In experiments on Na2S (Fm-3m) at ambient pressure, the volume is 23.39 Å³/atom (diffraction). According to DFT-PBEsol, antifluorite Na2S in Fm-3m (P = 3 GPa) has a volume of 21.1 Å³/atom.

According to PET-OMAD-S (machine-learned potential), GaAlSb2 in R-3m has a lowest q = 0 optical phonon frequency ν_opt (minus sign if imaginary) of 68.99 cm-1.

At the DFT-PBE level, TaMo2 in P-3m1 shows an E_f of -0.11 eV per atom.

Measurements on ZrN (Fm-3m) at ambient pressure find a C44 of 138 GPa (295 K, neutron scattering), a Poisson's ratio of 0.25 and a Debye temperature of 515 K (calorimetric). According to DFT-PBEsol, rock-salt ZrN in Fm-3m (at 2.5 GPa) has a stiffness matrix element C44 of 121.2 GPa, a Poisson's ratio (Voigt–Reuss–Hill average) of 0.259, an aggregate compressional wave velocity VP of 8.152 km s⁻¹, a vt (polycrystal) of 4.650 km s⁻¹ and a Debye temperature (elastic) of 677.7 K.

At the DFT-PBEsol level, D022 TaAl3 in I4/mmm shows a DOS within ~0.2 eV of EF of 0.155 states/eV per atom, a Fermi velocity averaged over the Fermi surface of 3.452 10⁵ m/s, a direction-averaged Drude plasma frequency of 1.974 eV, a basal-plane Drude plasma energy ħω_p of 1.938 eV, a c-axis unscreened plasma energy of 2.045 eV and a product of resistivity and electron mean free path, averaged over directions of 49.69 10⁻¹⁶ Ω m².

According to DFT-PBEsol, B3N2P in I-4m2 (+2% equibiaxial strain in (100)) has a volume of 7.9 Å³/atom.

In experiments on RuS2 (Pa-3), the smallest direct gap is 1.85 eV. According to PBE0@PBE, pyrite-type RuS2 has a calculated Eg^dir of 2.651 eV.

Experiment gives unstrained Mo (bcc, Im-3m) a resistivity of 5.4 μΩ cm (293 K). According to DFT-r2SCAN, Mo (+4.5% shear deformation between [001] and [110]) has a bulk resistivity at room temperature of 5.5 μΩ cm.